tetragonal Pb$_2$TiSnO$_6$ (I4mm) (ε$_{biax}$ = -0.8% in the (001) plane) was studied in MACE-MPA-0 (machine-learned potential) (remark: doubtful: it relaxed to a cell whose proportions differ from the given one's by over 8%), where its energy relative to the unstrained structure equals -2.329 meV per atom and its mean in-plane normal stress in the tension-positive convention equals 4.844 GPa.
Within SevenNet-l3i5 (machine-learned potential), trigonal TiMo$_2$SiC$_4$ (P3m1) (P3m1 chemical order, 30% hetero-pairs) is found to have a c$_{44}$ of 11.53 GPa, a largest normal-mode wavenumber at the simulation cell's Brillouin-zone center of 795.5 cm⁻¹, an energy measured from that of the P3m1 ordering with an unlike-pair fraction of 20% of 3.438 meV per atom, a ν$_H$ of 0.428, an aggregate compressional wave velocity V$_P$ of 6.550 km/s and a speed of sound (shear waves, polycrystal) of 2.319 km/s.
CsCl-type ScAg was studied in rev-vdW-DF2 (remark: doubtful), where its average electron speed at the Fermi level equals 4.417 10⁵ m/s.
monoclinic LuTa$_3$O$_9$ (P2$_1$/m) (ε$_{biax}$ = -1.5% in the (100) plane) was studied in HSE06@PBE, where its theoretical minimum vertical band gap equals 5.528 eV.
Within DFT (LDA), elpasolite Cs$_2$KInF$_6$ (Fm$\bar{3}$m) is found to have an effective mass of electrons of 0.67 m0.
An isolated sheet of GeBi$_2$Te$_4$ (isotropic in-plane strain of +2%) was studied in DFT-PBEsol (remark: doubtful), where its E$_{vac}$ − E$_{VBM}$ equals 5.35 eV.
rhombohedral YLuO$_3$ (R$\bar{3}$c) was studied in HSE06@PBE, where its theoretical minimum vertical band gap equals 5.377 eV.
Within DFT (LDA), CdCl2-type NiCl$_2$ (ε$_{biax}$ = -1% in the (0001) plane) is found to have a maximum local spin moment of 1.403 μB, an energy relative to the unstrained structure of 1.565 meV per atom and a mean in-plane normal stress in the tension-positive convention of -1.428 GPa. When unstrained NiCl2 (R-3m) is measured, the ordered moment is 2.11 μB (for Ni).